Simulation summary

r²SCAN gives Hf4MnPd in No. 123 a computed bandgap energy of 0.00 eV. HSE gives C12H24Cl2N4NiO18Sr2 in P-1 a computed bandgap energy of 3.84 eV. HSE gives Rb3Cu2AuCl8 in No. 164 a computed bandgap energy of 0.00 eV. HSE predicts that Ca2ZrF8 in No. 121 has a computed bandgap energy of 8.90 eV. HSE predicts that MgTi8O16 in No. 1 has a computed bandgap energy of 0.88 eV. HSE gives PdSe2S4Br2 in No. 2 a computed bandgap energy of 2.11 eV. GW (G₀W₀@r²SCAN) gives beta-Li3TaO4 in C2/c a computed bandgap energy of 7.20 eV. When it is measured, the smallest direct gap is 4.85 eV (diffuse reflectance). HSE predicts that K2CdI2F2 in I4/mmm has a computed bandgap energy of 3.74 eV. HSE gives Na4CoRh3O8 in No. 166 a computed bandgap energy of 3.03 eV. HSE gives VRu2Ir in No. 40 a computed bandgap energy of 0.00 eV. r²SCAN predicts that HfZrPd2Au2In2 in No. 115 has a computed bandgap energy of 0.00 eV. HSE gives Cs3Ag2PdF9 in No. 164 a computed bandgap energy of 0.62 eV. HSE predicts that low-temperature ludwigite Fe3O2(BO3) has a computed bandgap energy of 1.06 eV. HSE gives KNaCoCl4 in No. 11 a computed bandgap energy of 4.74 eV. r²SCAN predicts that AlTa4Se8 in No. 216 has a computed bandgap energy of 0.00 eV. HSE gives Ca3Y3AgTe8 in No. 166 a computed bandgap energy of 0.46 eV.